Simulation summary

| Crystal | Symmetry | Functional | Remark | Maximum zone-center phonon frequency (no LO-TO splitting) [1/cm] | observed |
|---|---|---|---|---|---|
| orthorhombic KCa4(BO3)3 | Ama2 | r2SCAN meta-GGA | without LO-TO splitting | 1313 | - |
| tetragonal CuAlP4 | P4_1 | r2SCAN meta-GGA | without LO-TO splitting | 483 | - |
| triclinic lithium peroxide (Li2O2) | P-1 | r2SCAN meta-GGA | without LO-TO splitting | 875 | Li2O2 (P63/mmc): highest zone-centre phonon = 790 cm⁻¹ (powder, Raman) |
| rhombohedral Cs3Au3Sb2 | R-3m | r2SCAN+rVV10 | without LO-TO splitting | 186 | - |
| monoclinic CsNbB2O6 | Cm | r2SCAN meta-GGA | without LO-TO splitting | 1370 | - |
| trigonal germanium dibromide (GeBr2) | P-3m1 | r2SCAN+rVV10 | without LO-TO splitting | 197 | - |
| monoclinic LiBeN | P2_1/c | r2SCAN meta-GGA | without LO-TO splitting | 1040 | - |
| orthorhombic barium iodide | - | r2SCAN+rVV10 | without LO-TO splitting | 111 | - |
| triclinic Ti2O3(C2O4) | P-1 | r2SCAN+D4 | without LO-TO splitting | 1594 | - |
| Tl2SiSe3 | P-1 | r2SCAN+rVV10 | without LO-TO splitting | 456 | - |
| triclinic Y2Zr3O9 | P1 | r2SCAN meta-GGA | without LO-TO splitting | 734 | - |
| rhombohedral LiBi2InTe4 | R-3m | r2SCAN+rVV10 | without LO-TO splitting | 204 | - |